Y$_{2}$HfP$_{3}$ (No. 164), neutral vacant yttrium site (VY), supercell of 24 atoms by hybrid DFT (HSE06) => density of states within about 0.4 eV of the Fermi level 0.146 states/eV per atom
MgZnSe$_{2}$ (No. 65) by TASK => hole mass (harmonic mean over directions) 0.767 m_e
wurtzite indium arsenide (No. 186), lutetium substitutional on indium (LuIn), 1 out of 18 by hybrid DFT (HSE06) => calculated widest gap near the Fermi level 0.613 eV, calculated gap between filled and empty levels 0.613 eV; vs lab value: InAs (wurtzite, P63mc): band gap 0.48 eV (nanostructure, 10 K, polarized photocurrent spectroscopy)
TaCo$_{5}$ (No. 65) by DFT (PBEsol) => longitudinal speed of sound in a polycrystal 5.870 km/s, transverse speed of sound in a polycrystal 3.158 km/s, elastic Debye temperature 468.2 K
Hf$_{2}$Ga$_{2}$Al (No. 127), scandium substitutional on hafnium (ScHf), 1 out of 16 by MS-PBEl (remark: doubtful: it includes the strain energy of another functional's geometry) => substitution energy -0.4 eV
Ta$_{2}$AuAl(110) surface (No. 99), thickness t = 8.0 Å by TASK => density of states within about 0.2 eV of the Fermi level 0.562 states/eV per atom
B$_{4}$CO$_{4}$(110) surface (No. 82), thickness t = 8.1 Å by r²SCAN+D4 => electron affinity 2.5 eV
Ag5Sn (C2/m) by DFT (PBEsol) => bulk modulus 108 GPa
Mg$_{2}$Sc$_{6}$C (No. 225), neutral vacant scandium site (VSc), supercell of 36 atoms by DFT (r2SCAN) => mean outward shift of the defect site's first shell of neighbours 0.174 Å, largest shift of a host atom 0.174 Å
AgCu$_{2}$SbTe$_{4}$ (No. 121) by DFT (r2SCAN) => density of states within about 0.4 eV of the Fermi level 0.285 states/eV per atom
Rb2Na3Br5 (C2/m) by PET-OMat-S (machine-learned potential) => bulk modulus 14 GPa
lacunar spinel Mo$_{4}$GaS$_{8}$ (No. 216) by BLYP (remark: doubtful: the cells may differ in a second way, such as a distortion that only some of them made, so their differences needn't come from the stated change) => density of states within about 0.4 eV of the Fermi level 0.531 states/eV per atom